{"formula": "Fe5Co2PtNi2", "sg": "P4/mmm", "xc": "GGA-PBE", "theoretical energy band gap [eV]": 0.00}
{"formula": "tetragonal SbMnO₃", "sg": "I4mm, tetragonal", "xc": "rev-vdW-DF2", "largest local spin magnetic moment μ_spin [Bohr magnetons]": 3.276}
{"formula": "tetragonal SiO₂", "sg": "I4₁/amd, tetragonal", "case": "uniaxial strain ε = -1.6% along [100]", "xc": "BKS (force field)", "mean atomic volume [Å³/atom]": 8.2, "observed": "unstrained SiO2 (P3221): volume 12.58 Å³/atom (298 K, diffraction)"}
{"formula": "SnSSe", "case": "isolated sheet", "xc": "GGA-PBE", "remark": "without LO-TO splitting", "highest Γ-point phonon frequency [cm^-1]": 311}
{"formula": "cubic Zn₂CuMg", "sg": "Fm3̄m, cubic", "xc": "PET-OMat-S (machine-learned potential)", "lowest Γ-point phonon frequency excluding acoustic modes (imaginary reported as negative) [cm^-1]": 119.9}
{"formula": "monoclinic Al₂GaInN₄", "sg": "Cm, monoclinic", "case": "uniaxial strain ε = +3% along [001]", "xc": "PBE+D4", "strain energy [meV atom⁻¹]": 8.589, "uniaxial stress (tension positive) [GPa]": 7.591}
{"formula": "orthorhombic Ni₂PtFe", "sg": "Pmmm, orthorhombic", "case": "biaxially strained by +2.4% in the (001) plane", "xc": "AM05", "theoretical energy band gap [eV]": 0.00}
{"formula": "rhombohedral LaCsCl₄", "sg": "R3̄m, rhombohedral", "case": "at 6 GPa", "xc": "GGA-PBE", "theoretical energy band gap [eV]": 4.39}
{"formula": "defect chalcopyrite HgAl2Se4", "sg": "I-4", "case": "-3% biaxial strain in the (110) plane", "xc": "MACE-MPA-0 (machine-learned potential)", "strain energy [meV atom⁻¹]": 11.07, "average in-plane stress (σ_xx + σ_yy)/2 (tensile > 0) [GPa]": -2.199}
{"formula": "Cu3Au3Sn2", "sg": "P-6m2", "case": "+0.8% biaxial strain in the (10-10) plane", "xc": "GGA-PBEsol", "c [Å]": 4.276, "mass per unit volume [g/cm^3]": 12.71, "⟨d_NN⟩ [Å]": 2.734, "shortest Au–neighbor distance in the first coordination shell [Å]": 2.722, "longest Au bond length in the first coordination shell [Å]": 3.227, "lattice strain perpendicular to the (101̄0) planes [%]": -1.544}
{"formula": "rhombohedral Co₃IrSi₄", "sg": "R3, rhombohedral", "case": "uniaxial strain ε = +1% along [0001]", "xc": "GGA-PBE", "a-axis length [Å]": 6.384, "c [Å]": 7.941, "mass per unit volume [g/cm^3]": 8.556, "⟨d_NN⟩ [Å]": 2.349, "shortest Co–neighbor distance in the first coordination shell [Å]": 2.330, "longest Co bond length in the first coordination shell [Å]": 2.834}
{"formula": "Mg2SSe", "sg": "P-4m2", "case": "+0.8% uniaxial strain along [001]", "xc": "GGA-PBEsol", "mean atomic volume [Å³/atom]": 24.3}
{"formula": "orthorhombic WGeSi", "sg": "Ibam, orthorhombic", "xc": "r²SCAN", "mean atomic volume [Å³/atom]": 14.2}
{"formula": "Rb2Se5", "sg": "P212121", "xc": "GGA-PBE", "mass per unit volume [g/cm^3]": 3.748, "⟨d_NN⟩ [Å]": 2.705, "a-axis length [Å]": 6.870, "b [Å]": 7.123, "c [Å]": 20.49, "Rb-site bond distance averaged over the first neighbor shell [Å]": 3.740, "observed": "a = 6.91, b = 7.135, c = 18.299 Å (diffraction, on the paper's own axes)"}
{"formula": "NaCl-type SnTe", "case": "uniaxial strain ε = +1.6% along [110]", "xc": "r²SCAN", "strain energy [meV atom⁻¹]": 1.374, "uniaxial stress (tension positive) [GPa]": 0.739}
{"formula": "trigonal PtS₂", "sg": "P3̄m1, trigonal", "xc": "GFN1-xTB (tight binding)", "mean atomic volume [Å³/atom]": 16.2, "observed": "volume 18.26 Å³/atom (diffraction)"}
{"formula": "orthorhombic SnFeCu₂S₄", "sg": "Fmm2, orthorhombic", "xc": "HSE03", "magnetic moment per atom [μB/atom]": 0.00}
{"formula": "Y2O2Se", "sg": "P-3m1", "xc": "SevenNet-l3i5 (machine-learned potential)", "mean atomic volume [Å³/atom]": 17.7}
{"formula": "Ga5AlAs6", "sg": "R3", "case": "+3.6% biaxial strain in the (0001) plane", "xc": "r²SCAN", "mean atomic volume [Å³/atom]": 24.2}
{"formula": "V2CGe", "sg": "P63/mmc", "xc": "r²SCAN", "average DOS within approximately ±0.2 eV of the Fermi level [states/eV per atom]": 0.599}
{"formula": "monoclinic Fe₂BiSbO₆", "sg": "Cm, monoclinic", "case": "biaxially strained by +2% in the (100) plane", "xc": "HSE", "largest local spin magnetic moment μ_spin [Bohr magnetons]": 4.177}
{"formula": "Na2Ba6BiAsO12", "sg": "R-3", "xc": "PBE0@PBE", "theoretical energy band gap [eV]": 4.47}
{"formula": "CuAu-ordered GaAlAs₂", "xc": "GGA-PBE", "remark": "doubtful", "total (electronic + ionic) dielectric constant": 14.2}
{"formula": "rock-salt NbC", "sg": "Fm-3m", "xc": "GGA-PBEsol", "mean atomic volume [Å³/atom]": 11.0, "observed": "volume 11.16 Å³/atom (diffraction)"}
{"formula": "trigonal InAsO₄", "sg": "P3₁21, trigonal", "xc": "MACE-MPA-0 (machine-learned potential)", "mean atomic volume [Å³/atom]": 17.3}
{"formula": "tetragonal Al₄CuRu", "sg": "P4/mmm, tetragonal", "xc": "MACE-MPA-0 (machine-learned potential)", "B_0 [GPa]": 118}
{"formula": "tetragonal SnCs₂GeI₆", "sg": "P4/m, tetragonal", "case": "uniaxial strain ε = -3% along [001]", "xc": "LAK", "remark": "doubtful: it includes the strain energy of another functional's geometry", "strain energy [meV atom⁻¹]": 8.320}
{"formula": "tetragonal CdLiH₂", "sg": "P4/mmm, tetragonal", "xc": "r2SCAN+D3(BJ)", "average DOS within approximately ±0.2 eV of the Fermi level [states/eV per atom]": 0.164, "average electron speed at the Fermi level [10⁵ m/s]": 9.133}
{"formula": "Ti4Co7Si6", "sg": "Im-3m", "case": "on the lattice of Ti4Co7Ge6", "xc": "AM05", "theoretical energy band gap [eV]": 0.00}
{"formula": "In2AsSb", "sg": "P-4m2", "xc": "r2SCAN+D3(BJ)", "enthalpy of formation [eV atom⁻¹]": -0.27}
{"formula": "TaNbN2", "sg": "Imm2", "xc": "GGA-PBEsol", "mass per unit volume [g/cm^3]": 11.77, "⟨d_NN⟩ [Å]": 2.206, "a-axis length [Å]": 2.886, "b [Å]": 2.888, "c [Å]": 10.22, "average distance from the N site to its 6 nearest neighbors [Å]": 2.219}
{"formula": "PtCu3Al4", "sg": "P4/mmm", "case": "+3% biaxial strain in the (001) plane", "xc": "GGA-PBE", "average DOS within approximately ±0.2 eV of the Fermi level [states/eV per atom]": 0.269}